Simulation summary

[PBEsol] Ta7Co in I4/mmm: V/N = 16.7 Å³/atom
[PBEsol] Ba5In in #123: V/N = 51.2 Å³/atom
[PET-MAD-S 1.6 (machine-learned potential)] BaSiH6 in #225: V/N = 16.6 Å³/atom
[SevenNet-l3i5 (machine-learned potential)] FeCo3 in #59, under an applied pressure of 2.5 GPa: V/N = 10.4 Å³/atom
[PBEsol] Ti3Ru4Ni2Al3 in #164, P-3m1 atomic arrangement with 67% mixed pairs: V/N = 13.2 Å³/atom
[PBEsol] rocksalt NpS, +2.4% equibiaxial strain in (001): V/N = 20.6 Å³/atom
[r2SCAN] Ti6Si2BC in #12, +1% equibiaxial strain in (001): V/N = 14.1 Å³/atom
[EAM (force field)] Co5Pd2Ni in #160: V/N = 12.3 Å³/atom
[r2SCAN] CV2 in #164, -1.2% uniaxial strain parallel to [0001]: V/N = 10.7 Å³/atom [measured: unstrained CV2 (Pbcn): volume 10.99 Å³/atom (diffraction)]
[CHGNet 0.3.0 (machine-learned potential)] LuScSi in I4/mmm, -2% biaxial strain in the (001) plane: V/N = 21.5 Å³/atom
[PBEsol] Y4GeBiSe2 in #74, Imma atomic arrangement with 62% mixed pairs: V/N = 25.5 Å³/atom
[EAM (force field)] Ta3Pd in #65, under an applied pressure of 12 GPa (remark: doubtful: it relaxed to a cell whose proportions differ from the given one's by over 8%): V/N = 16.6 Å³/atom
[PBEsol] BaSrHgGe in #131: V/N = 30.8 Å³/atom
[rVV10] VMoWReSe8 in Pmm2: V/N = 21.0 Å³/atom
[HSE06+D3] ZrSn3Se8 in #164: V/N = 26.5 Å³/atom
[BEEF-vdW] TlAuSe in #129 (remark: doubtful: it relaxed to a cell whose proportions differ from the given one's by over 8%): V/N = 27.4 Å³/atom